Within HSE06+SOC, holes in BaSr3Ca2Mo2O12 [R3m, rhombohedral] is found to have a Seebeck coefficient at 600 K (doping 1e+18 per cm³) of 803 μV/K, a Seebeck coefficient at 600 K (doping 1e+19 per cm³) of 605 μV/K, a Seebeck coefficient at 600 K (doping 1e+20 per cm³) of 407 μV/K and a Seebeck coefficient at 600 K (doping 1e+21 per cm³) of 210 μV/K.
strontium calcium arsenide (SrCaAs2) [P-62m, hexagonal] was studied in r²SCAN+rVV10 and r²SCAN (remark: signs depend on the cell's orientation), where its piezoelectric stress coefficient (e11) equals -0.11 C/m².
Within r2SCAN, FeGeOS [Pca21, orthorhombic] (temperature: 300 K) is found to have a median free path (heat carriers) of 19 nm, a median speed (heat carriers) of 1.9 km/s and a median lifetime (heat carriers) of 9.4 ps.
In the lab, KBaFeO3 (Cmce) shows a volume of 17.81 Å³/atom (diffraction). Within r²SCAN+U, potassium barium iron oxide (KBaFeO3) [Cmce, orthorhombic] is found to have a volume of 17.9 Å³ per atom.
Within r2SCAN, CoRu3 intermetallic [P-6m2, hexagonal] is found to have a highest phonon frequency of 274 cm-1, a mean phonon frequency of 194 cm-1, a Debye temperature of the mean phonon frequency of 372 K, a widest phonon gap of 0 cm-1, a zero point energy of 36.1 meV/atom and an isochoric specific heat at 298 K of 0.255 J/(g K).
Within r2SCAN, Ag2Ga2TeS3 [C2, monoclinic] is found to have a static dielectric constant of 10.1.
Within r²SCAN+rVV10, silver hydrosulfide (AgSH) [Aem2, orthorhombic] is found to have a highest phonon frequency of 2557 cm-1, a highest longitudinal phonon frequency at gamma of 2556 cm-1, a mean phonon frequency of 499 cm-1, a Debye temperature of the mean phonon frequency of 957 K, a widest phonon gap of 1874 cm-1 and a zero point energy of 92.8 meV/atom.
Holes in potassium pentafluoroaluminate (K2AlF5) [P4/mmm, tetragonal] was studied in HSE06+SOC (remark: The holes are so heavy that they may hop rather than move in bands, which the calculation assumes), where its highest power factor over relaxation time (300 K) equals 9.9 ×10¹⁰ W/(m K² s), its highest power factor over relaxation time (600 K) equals 10 ×10¹⁰ W/(m K² s) and its highest power factor over relaxation time (900 K) equals 9.0 ×10¹⁰ W/(m K² s).